Simulation summary

## BiAu2SrF8 [P-1]
N12 results
D(E) averaged from about 0.4 eV below to about 0.4 eV above EF: 0.440 states/eV per atom

## Pd2RbCs3H4 [Amm2]
PET-MAD-S 1.6+D3(BJ) (machine-learned potential) results
B0: 16 GPa

## GaAgPdBa [R3m]
WC results
D(E) averaged from about 0.2 eV below to about 0.2 eV above EF: 0.578 states/eV per atom
mean carrier speed at the Fermi energy: 5.304 10⁵ m/s

## Ru4WTi5 [P4/mmm]
MACE-MPA-0 (machine-learned potential) results
volume per atom: 14.8 Å^3/atom

## silver tetrathiophosphate [Pmn2_1]
DFT-r2SCAN results
volume per atom: 21.3 Å^3/atom
experiment: volume 21.32 Å³/atom (diffraction)

## Nb3TiO8 [P-3m1]
rev-vdW-DF2 results
heat of formation: -2.63 eV atom⁻¹

## Hf2Ir3Ni3 [Pmmm], +1.5% biaxial strain in the (010) plane
MS-PBEl results
D(E) averaged from about 0.2 eV below to about 0.2 eV above EF: 0.835 states/eV per atom

## AlH2Br [C2/m]
r²SCAN+D3(BJ) results
volume per atom: 20.4 Å^3/atom